First-principles data

optB88-vdW run on orthorhombic gallium(I) chloride (space group Cmcm), +1.6% strain applied along the [001] axis finished: lowest q = 0 optical phonon frequency ν_opt (minus sign if imaginary) = 51.79 1/cm
PBEsol+D3 run on orthorhombic AuIn₄ (space group Ccce) finished: calculated electronic band gap = 0.00 eV
r²SCAN+D3(BJ) run on SiO2 (space group I-42d) finished: calculated electronic band gap = 6.67 eV [experiment: SiO2 (P3221): optical gap = 9.65 eV (low-loss EELS onset)]
PBEsol run on hexagonal ordered Sn₀.₅Ge₀.₅ (space group P6₃mc), +0.5% strain applied along the [0001] axis finished: average volume per atom = 28.7 Å3/atom
HISS run on triclinic Mg₂Cd₂Zn₂Se₃S₃ (space group P1) finished: calculated electronic band gap = 3.22 eV
r2SCAN run on tetragonal CdMg₄S₄Se (space group I-4m2), under biaxial strain of -4.5% in the (110) plane finished: a = 4.111 angstrom, cell parameter along the c axis = 27.42 angstrom, D_calc = 3.003 g/cm^3, mean nearest-neighbor separation = 2.453 angstrom, minimum first-shell coordination distance d_min of S = 2.429 angstrom, largest S–ligand distance in the first coordination shell = 2.519 angstrom
HSE06 run on cubic VCr₂ (space group Fd-3m) finished: average volume per atom = 12.1 Å3/atom
HSE06 run on Pb2Se3S (space group Pm) finished: mean nearest-neighbour distance of Se = 2.308 angstrom, mean nearest-neighbour distance of S = 2.227 angstrom
rVV10 run on monoclinic iodine dioxide fluoride (space group Cc) finished: average volume per atom = 15.9 Å3/atom
vdW-DF-cx run on cubic Ba₃CaAu (space group Pm-3m) finished: polycrystalline Poisson's ratio ν (Hill average) = 0.343, longitudinal wave speed c_L in a polycrystal = 2.828 km s⁻¹, transverse wave speed c_T in a polycrystalline solid = 1.382 km s⁻¹, Debye temperature (elastic) = 126.6 K
PBEsol+D4 run on Cs3SeO4F (space group P-43m) finished: B_0 = 27 GPa
PBEsol run on tetragonal MoIrPt (space group I4mm) finished: formation energy from the elements = -0.28 eV atom⁻¹
WC run on orthorhombic ZrCoZn (space group Imma) finished: density of states N(E) averaged over approximately E_F ± 0.2 eV = 1.095 states/eV per atom
LDA run on tetragonal In₂S₂Se (space group I4₁md) finished: formation energy from the elements = -0.53 eV atom⁻¹
SevenNet-0 (machine-learned potential) run on Ag3AsS4 (space group I-42m) (remark: without LO-TO splitting) finished: highest-frequency Γ mode without LO–TO splitting = 325 1/cm
PBEsol run on Zr3Ge3N8 (space group R-3m) finished: calculated electronic band gap = 1.14 eV
LDA run on hexagonal Zr₃Cu₂AuAl₃ (space group P-62m) finished: calculated electronic band gap = 0.00 eV
HISS run on monoclinic NaAgFeBr₄ (space group P2/m) finished: average volume per atom = 28.1 Å3/atom
BEEF-vdW run on monoclinic MgCd₃SeTe₂S (space group Pm) finished: hole eff. mass (directional harmonic avg.) = 0.246 m₀, highest zone-center phonon frequency of the computed cell = 315.0 1/cm, mixing energy relative to MgCd₃SeTe₃ and MgCd₃SeS₃ in the Amm2 structure = 27.59 meV/atom
PBEsol run on SrMgZrPt2 (space group I-4m2) finished: density of states N(E) averaged over approximately E_F ± 0.2 eV = 0.792 states/eV per atom, G_VRH = 26.37 GPa, isotropic Young's modulus in the Voigt–Reuss–Hill (VRH) scheme = 72.21 GPa, stiffness matrix element C11 = 114.3 GPa, stiffness matrix element C12 = 73.23 GPa, stiffness matrix element C13 = 77.89 GPa
HSE06 run on monoclinic PbSi₂Ge₂ (space group Cm), using the SnSi₂Ge₂ cell parameters finished: calculated E_g (direct) = 0.469 eV
WC run on orthorhombic VCu₂ (space group Cmcm) finished: density of states N(E) averaged over approximately E_F ± 0.4 eV = 0.912 states/eV per atom
PBEsol run on trigonal Zn₆SeS₅ (space group P31m) finished: highest zone-center phonon frequency of the computed cell = 332.6 1/cm, mixing energy relative to ZnS and ZnSe in the P63mc structure = 3.431 meV/atom
HSEsol run on C2HgN2 (space group I-42d), at 1.5 GPa finished: calculated E_g (direct) = 6.101 eV
r2SCAN run on tetragonal Mg₃ZnZr₄Bi₄ (space group I4mm) finished: D_calc = 7.677 g/cm^3, mean nearest-neighbor separation = 2.954 angstrom, a = 6.220 angstrom, cell parameter along the c axis = 14.97 angstrom, avg. distance from Mg to its 9 NNs = 3.133 angstrom, avg. distance from Zn to its 9 NNs = 3.054 angstrom
HSE06 run on monoclinic Zr₂FeGe (space group P2₁/m) (remark: doubtful: it relaxed to a cell whose proportions differ from the given one's by over 8%) finished: average volume per atom = 17.6 Å3/atom
r2SCAN run on orthorhombic ordered Ta₀.₅Nb₀.₅C (space group Pmmn) finished: average volume per atom = 11.2 Å3/atom
PBEsol run on orthorhombic Si₄C₃Ge (space group Pmm2) finished: lowest q = 0 optical phonon frequency ν_opt (minus sign if imaginary) = 136.9 1/cm
optB86b-vdW run on trigonal Zr₂Pt₂Se₇Te (space group P3m1) (remark: doubtful: it includes the strain energy of another functional's geometry) finished: formation energy from the elements = -0.85 eV atom⁻¹
r²SCAN+D3(BJ) run on tetragonal Hf₃Te₂ (space group I4/mmm), +1.5% strain applied along the [100] axis finished: density of states N(E) averaged over approximately E_F ± 0.2 eV = 0.431 states/eV per atom, total energy per atom referenced to zero strain = 1.568 meV/atom, longitudinal stress in uniaxial tension (+) or compression (−) = 1.433 GPa
r²SCAN+D3(BJ) run on orthorhombic Y₂SeO₅ (space group Aem2) finished: average volume per atom = 14.2 Å3/atom
PBEsol run on rock-salt ZnO (space group Fm-3m), -1% uniaxial strain along [001] finished: total energy per atom referenced to zero strain = 0.486 meV/atom, longitudinal stress in uniaxial tension (+) or compression (−) = -1.507 GPa